Calculated properties

According to LDA, CsCeCdSe3 [Cmcm] has an atomic volume of 30 Å3/atom. Experiment gives it a volume of 32.91 Å³/atom (153 K, diffraction). At the HSE06+D3 level, Ir2S3 [Pbcn] shows an atomic volume of 15 Å3/atom. At the LDA level, rock salt zirconium monocarbide [Fm-3m] shows an atomic volume of 12 Å3/atom. As measured, it has a volume of 12.98 Å³/atom (298 K, diffraction). At the HSE06+D3 level, Nd4InSbS9 [P43212] shows an atomic volume of 23 Å3/atom. As measured, Nd4InSbS9 (P43212) has a volume of 23.53 Å³/atom (293 K, diffraction). According to rev-vdW-DF2, YCd4O(BO3)3 [Cm] has an atomic volume of 12 Å3/atom. In experiments on it, the volume is 11.94 Å³/atom (293 K, diffraction). According to PET-OMATPES (a learned potential that was trained on r²SCAN), at its own relaxed structure and not DFT's, Ru2VGe [Fm-3m] has an atomic volume of 13 Å3/atom. At the HSEsol level, rhombohedral perovskite lanthanum aluminum oxide shows an atomic volume of 11 Å3/atom. In experiments on LaAlO3 (R-3c), the volume is 11.05 Å³/atom (diffraction). At the PET-MAD (a learned potential that was trained on r²SCAN), at its own relaxed structure and not DFT's level, α-beryllium sulphate shows an atomic volume of 12 Å3/atom. As measured, it has a volume of 11.59 Å³/atom (diffraction). At the r²SCAN+D4 level, CsCl-type CsI [Pm-3m] shows an atomic volume of 48 Å3/atom. Experimentally, it has a volume of 47.62 Å³/atom (diffraction). According to vdW-DF2, WOF4 [P-1] has an atomic volume of 15 Å3/atom. In the lab, WOF4 (C2/m) shows a volume of 14.86 Å³/atom (diffraction). According to r²SCAN+D4, rhombohedral BiI3 [R-3] has an atomic volume of 44 Å3/atom. When it is measured, the volume is 42.23 Å³/atom (diffraction). According to LDA, Cr2GeC MAX phase [P63/mmc] has an atomic volume of 11 Å3/atom. At the vdW-DF2 level, A15 trichromium silicide shows an atomic volume of 12 Å3/atom. In experiments on it, the volume is 11.81 Å³/atom (diffraction). According to vdW-DF3-opt2, platinum monosulfide (PtS) [P42/mmc] has an atomic volume of 19 Å3/atom. Experiment gives PtS (P42/mmc) a volume of 18.36 Å³/atom (diffraction). At the r2SCAN level, hexagonal iron germanide shows an atomic volume of 15 Å3/atom. In the lab, FeGe (P213) shows a volume of 12.89 Å³/atom (diffraction). At the vdW-DF-cx level, niobium tin carbide MAX phase shows an atomic volume of 16 Å3/atom.